Calculated properties

HfRe2O9 (P-4m2) was studied in HSE06, on the structure from r2SCAN, where its high-frequency dielectric constant (HSE06) equals 2.93.
Within HSE06, on the structure from r2SCAN, KY(SeO3)2 (Pnma) is found to have a high-frequency dielectric constant (HSE06) of 2.83.
cubic AlCsO$_2$ (Fd-3m) was studied in HSE06, on the structure from r2SCAN, where its high-frequency dielectric constant (HSE06) equals 3.00.
monoclinic BiB$_3$O$_6$ (P2/c) was studied in HSE06, on the structure from r2SCAN, where its high-frequency dielectric constant (HSE06) equals 3.26. As measured, BiB3O6 (monoclinic, C2) has an electronic permittivity of 2.9 (single crystal, along b, 300 K, polarized IR reflectivity).
monoclinic CaCl$_2$O$_4$ (C2/m) was studied in HSE06, on the structure from r2SCAN+rVV10, where its high-frequency dielectric constant (HSE06) equals 3.02.
monoclinic KPtC$_3$N$_3$ (C2) was studied in HSE06, on the structure from r2SCAN, where its high-frequency dielectric constant (HSE06) equals 2.68.
Within HSE06, on the structure from r2SCAN+rVV10, hexagonal RbCl$_5$ (P6$_3$/mmc) is found to have a high-frequency dielectric constant (HSE06) of 3.67.